Calculated properties

We ran PET-OMat-S+D3(BJ) (machine-learned potential) on monoclinic Mg2Cd5STe6 (space group Cm, monoclinic) and found that its volume is 32.5 Å³/atom. We ran HSE06 on Fe3Se (space group Cmcm) and found that its volume is 15.2 Å³/atom. When cubic FePb2H6 (space group Fm-3m, cubic) is calculated with PBEsol, the volume is 10.7 Å³/atom. We ran r2SCAN on tetragonal Pb4MgSSe4 (space group I4/m, tetragonal) (external pressure of 3 GPa) and found that its volume is 26.0 Å³/atom. When triclinic C9H8BrNS (space group P-1, triclinic) (external pressure of 0.5 GPa) is calculated with PET-OMat-S+D3(BJ) (machine-learned potential) (remark: doubtful: the cells may differ in a second way, such as a distortion that only some of them made, so their differences needn't come from the stated change), the volume is 10.4 Å³/atom. When monoclinic Bi4CaSrBa2Li4 (space group C2/m, monoclinic) is calculated with r2SCAN, the volume is 30.4 Å³/atom. We ran PBEsol on rhombohedral InKBr3 (space group R3, rhombohedral) and found that its volume is 35.2 Å³/atom. We ran PET-OMat-S (machine-learned potential) on tetragonal CuO (cupric oxide) (space group P4_2/mmc, tetragonal) and found that its volume is 11.1 Å³/atom. In experiments on CuO (C2/c), the volume is 10.13 Å³/atom (diffraction). When tetragonal PdCo4Mn3 (space group P-4m2, tetragonal) is calculated with PBEsol (remark: doubtful: two programs disagree under PBEsol), the volume is 11.4 Å³/atom. We ran HSE06+D3(BJ) on triclinic Mo4Se6TeS (space group P1, triclinic) and found that its volume is 19.8 Å³/atom. We ran PBEsol on Zr4TiNbN6 (space group Amm2) and found that its volume is 11.2 Å³/atom. When monoclinic Bi2Ba (space group C2/m, monoclinic) is calculated with PBEsol, the volume is 38.0 Å³/atom.